First-principles data

We ran r²SCAN on caesium lithium molybdate (CsLiMoO4) [F-43m] and found that its volume is 21.3 Å³ per atom. We ran MACE-MPA-0 (machine-learned potential) on SrRuO2S [P4/mmm] and found that its volume is 16.1 Å³ per atom. When TiPdSi4 [F222] (at 20 GPa) is calculated with GGA-PBEsol, the volume is 12.6 Å³ per atom. We ran r2SCAN+rVV10 on MgSnS2 [P4/nmm] (at 4 GPa) and found that its volume is 22.1 Å³ per atom. We ran GFN1-xTB (tight binding) on TaW2MoSe8 [Pmm2] (+1% biaxial strain in the (010) plane) and found that its volume is 19.1 Å³ per atom. Experimentally, unstrained CuGaSe2 (I-42d) has a volume of 21.76 Å³/atom (293 K, diffraction). When chalcopyrite CGSe (+0.5% uniaxial strain along [110]) is calculated with GGA-PBEsol, the volume is 21.5 Å³ per atom. When W4Se7Te [P3m1] (+2% biaxial strain in the (0001) plane) is calculated with PET-OMAD-S+D3(BJ) (machine-learned potential), the volume is 19.9 Å³ per atom. When WMn [R-3m] is calculated with GGA-PBEsol (remark: not the ground state), the volume is 13.6 Å³ per atom.